Computed values

| compound | space group | system | method | V/N [Å³/atom] | experiment |
|---|---|---|---|---|---|
| Ni | Fm-3m | - | EAM (force field) | 11 | volume 10.94 Å³/atom (diffraction) |
| MgSn2O3 | P3m1 | - | DFT-PBE | 18 | - |
| Hg2SO4 | P2/c | -3% (001) biaxial strain | PET-OMat-S+D3(BJ) (machine-learned potential) | 17 | unstrained Hg2SO4 (P2/c): volume 16.61 Å³/atom (diffraction) |
| YNbO4 | P-4m2 | - | DFT-PBEsol | 11 | YNbO4 (C2/c): volume 12.22 Å³/atom (diffraction) |
| CuFe7C2 | P4/mmm | - | PET-OMat-S (machine-learned potential) | 11 | - |
| PbSi3C2Ge2 | Pm | +1% [001] uniaxial strain | SevenNet-0 (machine-learned potential) | 17 | - |
| BiSb3Se3Te3 | R3m | - | rev-vdW-DF2 | 31 | - |
| ordered Mg0.5Zn0.5SiO3 | R3 | under 6 GPa pressure | DFT (r2SCAN) | 9 | - |
| SnGeO4 | P2/c | -1% biaxial strain in the (001) plane | DFT-PBE | 11 | - |
| Si2GeO6 | C222 | +1.5% (100) biaxial strain | DFT-PBEsol | 15 | - |
| NbAlN2 | P3m1 | - | DFT-PBE | 12 | - |
| TiTaGe2 | Pmm2 | - | DFT-PBEsol | 16 | - |